Task: estimate the rev-vdW-DF2 result for Lu on the Zr site (LuZr) in TiZrS3Se (No. 156) (1 of 4 replaced) (remark: doubtful).
Answer: substitution energy 0.32 eV

Task: estimate the optB88-vdW result for the (100) surface of In4GaP5 (Imm2) (6.1 Å film).
Answer: calculated band-gap energy 0.60 eV
In the lab, bulk Ga0.2In0.8P (alloy, F-43m) shows a band gap of 1.54 eV (single crystal, 300 K, direct, absorption).

Task: estimate the r2SCAN result for Ga substituting for Al in B2 NiAl (Pm-3m) (25% Ga).
Answer: density of states within about 0.4 eV of the Fermi energy 0.441 states/eV per atom

Task: estimate the PBE result for cubic antiperovskite Ca3GeO (remark: doubtful).
Answer: shear modulus (VRH average) 48.54 GPa, E_Hill 113.3 GPa, single-crystal elastic constant C11 117.5 GPa, single-crystal elastic constant C12 26.35 GPa, single-crystal elastic constant C44 50.63 GPa and Hill-averaged Poisson ratio 0.167

Task: estimate the LDA result for ferroelectric LiNbO3 (remark: doubtful: it includes the strain energy of another functional's geometry).
Answer: ΔEf -2.93 eV per atom
Experiment gives LiNbO3 (R3c) a formation enthalpy of -1342 kJ/mol (rhombohedral, powder, 298 K, oxide melt solution calorimetry with thermochemical cycle).

Task: estimate the PBE+D3(BJ) result for Hf4Zr3TiS16 (P-3m1).
Answer: single-crystal elastic constant C33 45.19 GPa, single-crystal elastic constant C44 12.66 GPa, maximum phonon frequency at Γ (simulation cell) 347.6 cm-1 and energy relative to the composition-weighted average of HfZrS4 and HfTiS4 in their P-3m1 forms 2.051 meV atom⁻¹

Task: estimate the MACE-MPA-0 (machine-learned potential) result for TiGaO3 (R3c).
Answer: ΔEf -2.42 eV per atom

Q: What does PBEsol give for Pb on the Sr site (PbSr) in SrCaTi2O6 (No. 121) (1 of 4 replaced) (remark: doubtful: it includes the strain energy of another functional's geometry)?
A: The substitution energy is 4.31 eV.

Task: estimate the GFN1-xTB (tight binding) result for In2AlGaP2As2 (No. 6).
Answer: volume 23.9 Å^3/atom

Q: What does RPBE+D3 give for a (1 0 0) slab of La2BiO2 (No. 139) (4.1 Å thick) (remark: doubtful: it includes the strain energy of another functional's geometry)?
A: The specific surface energy is 0.83 J/m^2.

Q: What does rVV10 give for Zr on the Ti site (ZrTi) (site 2 of 2) in WTi3C4 (No. 166) (1 of 12 replaced) (remark: doubtful: it includes the strain energy of another functional's geometry)?
A: The substitution energy is 0.49 eV.

Task: estimate the vdW-DF-C09 result for a (1 0 0) slab of γ''-NbNi3 (5.4 Å thick).
Answer: workfunction 4.27 eV

Q: What does PBEsol give for a (1 1 0) slab of Fe2CoNi (No. 123) (8.1 Å thick) (remark: doubtful: the cells may differ in a second way, such as a distortion that only some of them made, so their differences needn't come from the stated change)?
A: The specific surface energy is 2.24 J/m^2.

Task: estimate the PBEsol result for InGa3AlP5 (No. 160).
Answer: bulk modulus B 80 GPa

Q: What does rev-vdW-DF2 give for a 2D sheet of tetragonal SnO (2L)?
A: The E_vac − E_VBM is 4.73 eV.
When SnO (P4/nmm) is measured, the ionisation energy is 4.65 eV (film, p-type, measured in air, photoelectron spectroscopy in air).

Q: What does PBEsol give for a neutral P monovacancy (VP) in cristobalite-type BPO4 (30-atom supercell)?
A: The calculated maximum gap around the Fermi energy is 5.863 eV.

Q: What does PET-OMat-S (machine-learned potential) give for a (1 1 0) slab of chalcopyrite ZnSnSb2 (8.8 Å thick)?
A: The specific surface energy is 0.43 J/m^2.

Q: What does PBE+D3(BJ) give for a 2D sheet of TiSnSe4 (No. 12) (1 monolayer)?
A: The ΔEf is -0.58 eV per atom.

Q: What does PBE give for Ta2Ga3Ag3 (No. 115)?
A: The volume is 17.1 Å^3/atom.

Q: What does revPBE give for a (1 1 1) slab of face-centered cubic Ru (6.5 Å thick) (remark: doubtful: it includes the strain energy of another functional's geometry)?
A: The specific surface energy is 2.07 J/m^2.

Q: What does HSE06 give for a sheet of NiIBr (remark: doubtful)?
A: The electron affinity χ is 3.68 eV.

Q: What does r2SCAN give for a (11-20) slab of ordered Sn0.5Ge0.5 (No. 186) (H-terminated 4.3 Å slab)?
A: The E_vac − E_VBM is 5.49 eV.

Task: estimate the PBEsol result for a (101) film of Th2Ag (about 9 Å thick, with Zn for the outermost Ag).
Answer: mean nearest-neighbour (NN) spacing 3.013 Å, thickness d from the bottommost to the topmost atom 7.109 Å and separation between a replacement atom and the closest atom in the rest of the thin film 2.845 Å

Task: estimate the PBEsol result for a neutral As-on-Sb antisite defect (AsSb) in CuPt-ordered GaAs0.5Sb0.5 (28-atom supercell) (remark: doubtful).
Answer: density of states within about 0.4 eV of the Fermi energy 0.033 states/eV per atom

Q: What does MACE-MPA-0 (machine-learned potential) give for the (110) surface of ThCl4 (I41/amd) (9.0 Å film)?
A: The specific surface energy is 0.17 J/m^2.

Task: estimate the PBEsol result for the (010) surface of AlInGa4As6 (Cm) (12.2 Å film).
Answer: mean nearest-neighbour (NN) spacing 2.451 Å, slab thickness between the outermost nuclei 10.96 Å and smallest interatomic separation 2.421 Å

Q: What does PBE give for Al on the Si site (AlSi) (site 1 of 5) in ordered Sn0.0625Ge0.0625Si0.875 (No. 111) (1 of 28 replaced)?
A: The a-axis length is 5.563 Å, the lattice parameter c is 11.20 Å, the ⟨dNN⟩ (dopant site, 4-fold coordination) is 2.464 Å and the ΔV/V (per-atom volumes) is 0.779 %.

Task: estimate the HSE06 result for In6SbAs2P3 (No. 157).
Answer: calculated band-gap energy 0.57 eV

Task: estimate the PBEsol result for a (0 1 0) slab of alumotantite (AlTaO4) (11.3 Å thick).
Answer: specific surface energy 1.33 J/m^2

Task: estimate the LDA result for Nb2VSn (No. 40) (remark: doubtful: it includes the strain energy of another functional's geometry).
Answer: energy relative to the composition-weighted average of V3Sn and Nb3Sn in their Pm-3n forms 36.23 meV atom⁻¹

Q: What does PBE+D3(BJ) give for a neutral H interstitial in Cu (Fm-3m) (27-atom cell)?
A: The density of states within about 0.4 eV of the Fermi energy is 0.296 states/eV per atom.

Task: estimate the PBE+D3 result for a (0001) slab of β-Ge3N4 (4.6 Å thick).
Answer: electron affinity χ 5.70 eV